Formula, Space group, System, Theory, Remark, Result, experiment
Fe2Co4Si3Ge, Pmm2, -1% uniaxial strain along [001], GGA-PBEsol, -, lattice constant a 3.742 Å; lattice constant b 4.836 Å; lattice constant c 6.442 Å; density 7.183 g/cm³; mean distance to the nearest neighbour 2.332 Å; shortest distance from Si to its first shell of neighbours 2.300 Å, -
CrZn3Se4, P-43m, spins alternating (001) planes, GGA-PBEsol, -, lattice constant a 5.635 Å; density 5.235 g/cm³; mean distance to the nearest neighbour 2.477 Å, -
Hf2MnCo3, R-3m, -1.5% biaxial strain in the (0001) plane, GGA-PBEsol, -, lattice constant a 4.805 Å; lattice constant c 11.64 Å; density 12.60 g/cm³; mean distance to the nearest neighbour 2.520 Å; shortest distance from Hf to its first shell of neighbours 2.790 Å; longest distance from Hf to its first shell of neighbours 2.935 Å, -
C16H4Cl4N4, P-1, -0.5% biaxial strain in the (001) plane, r2SCAN+D3(BJ), -, lattice constant a 5.725 Å; lattice constant b 6.095 Å; lattice constant c 10.47 Å; density 1.870 g/cm³; mean distance to the nearest neighbour 1.318 Å; shortest distance from N to its first shell of neighbours 1.293 Å, -
CuFeO2 (cuprous ferrite), C2/m, -, GGA-PBEsol, -, lattice constant a 5.284 Å; lattice constant b 2.909 Å; lattice constant c 5.959 Å; density 5.755 g/cm³; mean distance to the nearest neighbour 1.856 Å; β of the conventional cell 107.5 °, "b = 3.04 Å (4 K, neutron powder diffraction, on the paper's own axes); CuFeO2 (delafossite, R-3m): density 5.52 g/cm³ (calculated from cell of artificial material, X-ray density)"
Mg3Sc2Co2, C2/m, -0.8% uniaxial strain along [001], r²SCAN, -, lattice constant a 9.658 Å; lattice constant b 4.031 Å; lattice constant c 6.653 Å; density 3.634 g/cm³; mean distance to the nearest neighbour 2.515 Å; shortest distance from Mg to its first shell of neighbours 2.620 Å, -
Fe6In2SnPb3, Imm2, at 9 GPa, r²SCAN, not the ground state, lattice constant a 5.243 Å; lattice constant b 8.918 Å; lattice constant c 9.088 Å; density 10.20 g/cm³; mean distance to the nearest neighbour 2.622 Å, -
C14H4S12, P-1, +2% uniaxial strain along [010], HSE06+D3, -, lattice constant a 6.318 Å; lattice constant b 6.660 Å; lattice constant c 12.20 Å; density 1.881 g/cm³; mean distance to the nearest neighbour 1.432 Å; shortest distance from C to its first shell of neighbours 1.084 Å, -
cinnabar-type mercury selenide, P3_221, at 1 GPa, r2SCAN+D3(BJ), -, lattice constant a 4.255 Å; lattice constant c 9.754 Å; density 9.104 g/cm³; mean distance to the nearest neighbour 2.534 Å; shortest distance from Hg to its first shell of neighbours 2.534 Å; longest distance from Hg to its first shell of neighbours 2.534 Å, "HgSe (sphalerite, F-43m) at ambient pressure: density 8.25 g/cm³"
TaIrCu4, F-43m, -, r²SCAN, -, lattice constant a 6.704 Å; density 13.83 g/cm³; mean distance to the nearest neighbour 2.502 Å, -
La2NiO4, I4/mmm, +1% biaxial strain in the (001) plane, r²SCAN, -, lattice constant a 3.923 Å; lattice constant c 12.39 Å; density 6.973 g/cm³; mean distance to the nearest neighbour 2.129 Å; shortest distance from O to its first shell of neighbours 1.962 Å; longest distance from O to its first shell of neighbours 2.310 Å, "unstrained La2NiO4 (Fmmm): density 7.02 g/cm³ (powder, 298 K, from literature cell parameters, X-ray density); unstrained La2NiO4 (K2MgF4 type, I4/mmm): a = 3.855, c = 12.652 Å"
Hf6Co4Cu5Au, Amm2, -2.4% uniaxial strain along [001], r²SCAN, -, lattice constant a 6.420 Å; lattice constant b 11.72 Å; lattice constant c 6.532 Å; density 12.30 g/cm³; mean distance to the nearest neighbour 2.547 Å; shortest distance from Hf to its first shell of neighbours 2.546 Å, -
ZrTaV4, Cm, -, r²SCAN, -, lattice constant a 10.34 Å; lattice constant b 10.13 Å; lattice constant c 8.732 Å; density 8.400 g/cm³; mean distance to the nearest neighbour 2.628 Å; β of the conventional cell 124.6 °, -
V2Pt3, I4/mmm, -, r²SCAN, -, lattice constant a 2.710 Å; lattice constant c 19.47 Å; density 15.97 g/cm³; mean distance to the nearest neighbour 2.660 Å, -
BiNiO3, R3c, +1% uniaxial strain along [0001], r²SCAN, -, lattice constant a 5.420 Å; lattice constant c 13.36 Å; density 9.253 g/cm³; mean distance to the nearest neighbour 2.017 Å; shortest distance from Ni to its first shell of neighbours 1.936 Å; longest distance from Ni to its first shell of neighbours 1.964 Å, -
Nb3CN2, Immm, -, r²SCAN, -, lattice constant a 3.127 Å; lattice constant b 4.409 Å; lattice constant c 9.559 Å; density 8.033 g/cm³; mean distance to the nearest neighbour 2.173 Å; shortest distance from N to its first shell of neighbours 2.214 Å, -